monoclinic SiCO4 (C2, No. 5) / DFT-PBE / V/N: 14 A^3/atom
tetragonal Pd2BaP2 (P4/mmm, No. 123) / DFT-PBEsol / crystallographic density Dx: 6.817 g cm⁻³ / average distance from each atom to its closest neighbor: 2.624 angstrom / a-axis lattice constant: 4.234 angstrom / cell parameter along the c axis: 5.599 angstrom / mean bond length between the P site and its 6 nearest neighbours: 2.560 angstrom [measured: a = 4.256, c = 5.647 Å (CeMg2Si2 type, powder)]
monoclinic ordered InGa0.5Al0.5O3 (Cm, No. 8) / MACE-MPA-0 (machine-learned potential) / V/N: 12 A^3/atom
monoclinic AlIn3Sc2N6 (Cm, No. 8), (001)-plane biaxial strain: -2.4% / DFT-PBE / distance from Sc to its farthest first-shell neighbor: 2.341 angstrom / lattice strain perpendicular to the (001) planes: 2.586 %
L12 Fe3Pd (Pm-3m), at 3 GPa / EAM (force field) / V/N: 12 A^3/atom [measured: Fe3Pd (Pm-3m) at ambient pressure: volume = 13.91 Å³/atom (diffraction)]
trigonal MoTiS3Se (P3m1, No. 156) / GFN1-xTB (tight binding) (remark: doubtful: it relaxed to a cell whose proportions differ from the given one's by over 8%) / V/N: 18 A^3/atom
orthorhombic W2CrCN2 (Amm2, No. 38) / DFT-PBE / density of states within about 0.2 eV of the Fermi energy: 0.474 states/eV per atom
orthorhombic Ga8Pb3 (Immm, No. 71) / DFT-PBEsol / V/N: 22 A^3/atom
V2Cr2O3F9 (C2) / PBE+U / largest local spin magnetic moment μ_spin: 2.900 μB
tetragonal ZnMnTe2 (P-4m2, No. 115), biaxially strained by +1.5% in the (001) plane, cell otherwise fixed / MACE-MPA-0 (machine-learned potential) / E_strain: 3.747 meV per atom / average in-plane stress (σxx + σyy)/2 (tensile > 0): 1.243 GPa
C15 ScAl2 (Fd-3m) / RPBE / density of states within about 0.2 eV of the Fermi energy: 0.608 states/eV per atom
orthorhombic AlSb (aluminum antimonide) (Cmcm, No. 63) / DFT-HSE06 / theoretical band gap: 0.0 eV [measured: AlSb (zincblende, F-43m): band gap = 1.6 eV (0 K)]
tetragonal V2SrNa2O7 (I4/mmm, No. 139) / PBE+U / formation energy from the elements: -2.4 eV atom⁻¹
ordered MoSeTe0.5S0.5, two-dimensional structure / CHGNet 0.3.0 (machine-learned potential) / lowest zone-center optical phonon frequency (negative if imaginary): 50.99 cm-1
cubic SrKH3 (Pm-3m, No. 221) / PET-OMat-S (machine-learned potential) / lowest zone-center optical phonon frequency (negative if imaginary): -573.8 cm-1
YIn2N3 (P-3m1) / PET-MAD-S 1.6 (machine-learned potential) / lowest zone-center optical phonon frequency (negative if imaginary): 103.4 cm-1
orthorhombic ordered Sn0.75Ge0.25O2 (Cmmm, No. 65) / mBJ / theoretical band gap: 2.6 eV
BeZnSeTe (P3m1), -0.75% biaxial strain in the (0001) plane / DFT-PBE / E_strain: 1.110 meV per atom / average in-plane stress (σxx + σyy)/2 (tensile > 0): -0.973 GPa
cuprite (copper(I) oxide), (110)-plane biaxial strain: +2.4% / DFT-r2SCAN (remark: without LO-TO splitting) / ω_max(Γ): 650 cm-1 [measured: unstrained Cu2O (cuprite, Pn-3m): highest zone-centre phonon = 605 cm⁻¹ (single crystal, infrared reflectance with Kramers-Kronig transformation)]
orthorhombic SnCdLi2S4 (Pmn21, No. 31) / DFT (LDA) / electron effective mass: 0.25 m0
In6Te3SeS2, two-dimensional structure / HSE06@PBE / theoretical band gap: 2.1 eV
4H-zinc sulphide (P63mc, No. 186) / B3LYP / theoretical direct gap Eg,dir: 3.732 eV [measured: band gap = 3.85 eV (4H)]
monoclinic In2Sc3YN6 (Cm, No. 8), under uniaxial strain of -2.25% in the [100] direction / DFT-PBE (remark: doubtful) / hole effective mass (harmonic mean over directions): 0.695 m0
rhombohedral BiFeO3 (R3c) / LAK / net magnetization: 0.0 Bohr magnetons per atom [measured: BiFeO3 (perovskite): saturation moment per atom = 0.01 μB (in a saturating field, 5 K, weak ferromagnetism of canted antiferromagnet, epitaxial film, SQUID magnetometry)]
cubic ScSb (scandium antimonide) (Fm-3m, No. 225), in the ScAs lattice / DFT (LDA) / density of states within about 0.2 eV of the Fermi energy: 0.180 states/eV per atom / average electron speed at the Fermi level: 7.789 10⁵ m/s
trigonal Ga3As2Sb (P3m1, No. 156) / rSCAN / formation energy from the elements: -0.3 eV atom⁻¹
trigonal SnHf2O6 (P-3m1, No. 164) / PW91 / hole effective mass (harmonic mean over directions): 0.996 m0
hexagonal ordered Mg0.5Zn0.5O (P-6m2, No. 187) / DFT-PBE / bulk elastic modulus: 139 GPa
rhombohedral ordered Sc0.5In0.5N (R-3m, No. 166) / DFT-PBEsol / static k value: 43
trigonal Ga2AlIn3As6 (P31m, No. 157) / vdW-DF-cx (remark: doubtful: it includes the strain energy of another functional's geometry) / formation energy from the elements: -0.3 eV atom⁻¹
hexagonal ordered Cs0.5Li0.5Te (P63/mmc, No. 194), at a pressure of 1.5 GPa / DFT-r2SCAN / lowest zone-center optical phonon frequency (negative if imaginary): -40.97 cm-1
In4Ga3ScN8 (Pm) / MACE-MPA-0 (machine-learned potential) / lowest zone-center optical phonon frequency (negative if imaginary): 65.73 cm-1